According to DFT (r2SCAN), the (111) surface of ScTiO3 (Pnma) (remark: may be polar) has a specific surface energy of 1.53 J/m².
At the DFT (r2SCAN) level, the iridium tin telluride Ir2SnTe (P-6m2) shows a formation energy of -0.11 eV/atom.
At the r2SCANh level, PbLu15W7TcO48 (P1) shows a crystallographic density D_x of 9.63 g/cm³ and a decomposition energy ΔE_d (compound minus competing phases) of 21 meV atom⁻¹.
At the hybrid DFT (HSE06) level, LaLuSi2B2O10 (Pc) shows a formation energy of -3.09 eV/atom.
According to DFT (r2SCAN), NaZn7Ge8As15Se (P1) has a magnetic moment per atom of 0.00 μ_B/atom.
According to DFT (r2SCAN), a neutral Se monovacancy (V_Se) in potassium niobium molybdenum selenide KNbMo2Se6 (P-62m) has a total magnetic moment change ΔM upon vacancy formation of 0.00 μB.
According to DFT (r2SCAN), the chromium beryllium silicide Cr2Be3Si (P4_332) (spin-paired calculation) has a formation energy of -0.16 eV/atom.
At the r2SCAN+U level, a (1 0 -1)-oriented Mn3(PO4)2 surface (P2_1/c) shows a specific surface energy of 0.65 J/m².
According to r2SCAN+U, KLiMnAs2O6 (P2_1) has a shear modulus μ of 16 GPa and a Young's modulus of elasticity of 42 GPa.
At the r2SCAN+U level, a neutral O vacancy in Ba2CoSbO6 (C2/m) shows a total magnetic moment change ΔM upon vacancy formation of 0.00 μB.
According to DFT (r2SCAN), Cu2Si2O5 (C2) has a crystallographic density D_x of 3.05 g/cm³ and a crystal binding energy relative to isolated atoms of 5.56 eV/atom.
According to r2SCANh, KCu15Zn8Si8Te16S16 (P1) (no spin) has a crystallographic density D_x of 5.00 g/cm³.
At the DFT (r2SCAN) level, the scandium zinc arsenide ScZn3As3 (P6_3mc) shows a mean atomic volume of 20.2 Å^3/atom.
According to DFT (r2SCAN), Zn11SnTe8Se4 (P1) has a bulk modulus B_0 of 47 GPa.
As measured, LaTe (Fm-3m) has a volume of 33.22 Å³/atom (diffraction). At the r2SCAN+rVV10 level, NaCl-type LaTe shows a mean atomic volume of 33.7 Å^3/atom.
At the the study of adsorption in HSE06+D4 (starting from r2SCAN's structures) level, a (1 1 2)-oriented ordered Hf0.75Zr0.25O2 surface (I-42m) (remark: on one of two sides that nearly tie) shows an adsorption energy ΔE_F calculated with HSE06+D4 of 0.71 eV.
According to hybrid DFT (HSE06), Mg3Se2S (P63/mmc) has a computed energy band gap of 3.58 eV.
According to DFT (r2SCAN), HfGa2Al intermetallic (I-4m2) has a crystallographic density D_x of 8.51 g/cm³, a decomposition energy ΔE_d (compound minus competing phases) of -14 meV atom⁻¹, a crystal binding energy relative to isolated atoms of 4.35 eV/atom and a density of states at the Fermi level of 0.25 per eV per atom.
According to r2SCAN+rVV10, the (1 1 0) surface of thallium bismuth oxide TlBiO3 (Pcca) has a specific surface energy of 0.77 J/m².
At the r2SCAN+rVV10 level, CsHf2Te3Se (P2_1/m) shows a formation energy of -1.19 eV/atom.
At the DFT (r2SCAN) level, MgPdAu6 (I4/mmm) shows a formation energy of -0.26 eV/atom.
According to DFT (r2SCAN), a (1 1 -3)-oriented Pb2PtHfSn2O12 surface (P2/c) has a specific surface energy of 1.20 J/m².
At the DFT (r2SCAN) level, LaNi2Ir3 intermetallic (P6/mmm) shows a magnetic moment per atom of 0.00 μ_B/atom.
According to DFT (r2SCAN), the hafnium tungsten carbide Hf4WC5 (P6_3/mmc) has a bulk modulus B_0 of 274 GPa.